Simulation summary

* Ba3C (P63/mcm, #193), +1% biaxial strain in the (0001) plane: PBE a-axis length 7.856 Å, c 7.367 Å, ρ 3.576 g/cm3, average nearest-neighbor distance 2.818 Å, shortest Ba–neighbor distance in the first coordination shell 2.818 Å, d_max from Ba to its first coordination shell 2.818 Å
* SnGeSSe (P21/m), -0.5% biaxial strain in the (001) plane: rev-vdW-DF2 a-axis length 4.273 Å, b-axis length 3.962 Å, c 11.30 Å, ρ 5.249 g/cm3, average nearest-neighbor distance 2.559 Å, shortest Ge–neighbor distance in the first coordination shell 2.453 Å
* β-gallium oxide, +1.5% biaxial strain in the (001) plane: PBEsol a-axis length 12.46 Å, b-axis length 3.096 Å, c 5.765 Å, ρ 5.770 g/cm3, average nearest-neighbor distance 1.875 Å, shortest Ga–neighbor distance in the first coordination shell 1.842 Å; vs measured: Ga2O3 (C2/m): a = 4.982, c = 13.433 Å (298 K, on the paper's own axes); unstrained Ga2O3 (β, C2/m): density = 5.9 g/cm³
* Nb3WO8 (C2/m, #12), -0.75% biaxial strain in the (001) plane: r2SCAN a-axis length 9.841 Å, b-axis length 5.620 Å, c 4.995 Å, ρ 7.100 g/cm3, average nearest-neighbor distance 1.994 Å, shortest O–neighbor distance in the first coordination shell 1.950 Å
* Th2CeO6 (Immm, #71), +0.8% uniaxial strain along [001]: r2SCAN a-axis length 3.911 Å, b-axis length 5.542 Å, c 11.87 Å, ρ 9.041 g/cm3, average nearest-neighbor distance 2.390 Å, shortest Ce–neighbor distance in the first coordination shell 2.383 Å
* α-SnO (P4/nmm), +1.6% uniaxial strain along [001]: PBE+D3(BJ) a-axis length 3.834 Å, c 4.824 Å, ρ 6.310 g/cm3, average nearest-neighbor distance 2.244 Å, shortest Sn–neighbor distance in the first coordination shell 2.244 Å, d_max from Sn to its first coordination shell 2.244 Å; vs measured: unstrained SnO (P4/nmm): density = 6.45 g/cm³ (given as specific gravity); unstrained SnO (tetragonal, P4/nmm): a = 3.77 Å
* orthorhombic zinc germanium nitride, +3% biaxial strain in the (001) plane: PBEsol a-axis length 5.623 Å, b-axis length 6.613 Å, c 5.118 Å, ρ 5.795 g/cm3, average nearest-neighbor distance 1.929 Å, shortest Ge–neighbor distance in the first coordination shell 1.885 Å; vs measured: ZnGeN2 (Pna21): a = 5.467, b = 6.446, c = 5.191 Å (powder XRD, on the paper's own axes)
* BaCuF4 (Cmc21, #36), -3% uniaxial strain along [001]: PBEsol a-axis length 4.392 Å, b-axis length 14.02 Å, c 5.424 Å, ρ 5.507 g/cm3, average nearest-neighbor distance 2.083 Å, shortest Cu–neighbor distance in the first coordination shell 1.912 Å; vs measured: BaCuF4 (Cmc21): a = 4.476, b = 13.972, c = 5.551 Å (on the paper's own axes)